Simulation summary

With r²SCAN, we obtain for NaLiZnTe2 (P3m1) a theoretical smallest direct gap of 1.411 eV.
Calculations on Cd2Al2S2Se3 (P-3m1) with MGGAC yield a mean electron effective mass of 0.37 electron masses.
With vdW-DF3-opt2, we obtain for Ba2SrV2O8 (No. 166) a volume of 15.3 Å³ per atom.
Calculations on V4MoAl (No. 123) (at 6 GPa) with MACE-MPA-0 (machine-learned potential) yield a volume of 13.5 Å³ per atom.
With GGA-PBEsol, we obtain for TaFe2Rh (No. 139) a density of states within about 0.2 eV of the Fermi level of 0.995 states/eV per atom, a mean Fermi velocity of 2.762 10⁵ m/s, a spin polarisation near the Fermi level of -49.14 %, a shear modulus (Hill average) of 44.26 GPa, a Young's modulus (Hill average) of 124.0 GPa and an elastic constant C11 of 275.2 GPa.
Calculations on NiCu (No. 221) (on the lattice of PdCu) with PBEsol+SOC yield a net magnetic moment of 0.14 μB per atom.
Calculations on A15 Cr3Pt (at 3 GPa) with MS-B86bl yield a volume of 12.2 Å³ per atom. Experimentally, Cr3Pt (Pm-3n) at ambient pressure has a volume of 13.03 Å³/atom (diffraction).
With rSCAN, we obtain for TaNi2Sn (Fm-3m) (remark: doubtful: it includes the strain energy of another functional's geometry) a formation energy of -0.17 eV per atom.
With HSE06, we obtain for TiTe2 (Fd-3m) a volume of 28.0 Å³ per atom. Measurements on TiTe2 (P-3m1) find a volume of 26.76 Å³/atom (diffraction).
Calculations on Mg2TaPt3 (No. 123) with mBEEF yield a density of states within about 0.2 eV of the Fermi level of 0.381 states/eV per atom.
Calculations on Rb2GeAs2 (No. 72) with GGA-PBEsol yield a hole mass (harmonic mean over directions) of 0.832 m_e, a shear modulus (Hill average) of 9.09 GPa, a Young's modulus (Hill average) of 23.65 GPa, a Poisson's ratio (Hill average) of 0.301, a longitudinal speed of sound in a polycrystal of 2.835 km/s and a transverse speed of sound in a polycrystal of 1.512 km/s.
Calculations on CaAl2S4 (No. 97) with GGA-PBEsol yield a static dielectric constant of 12.3.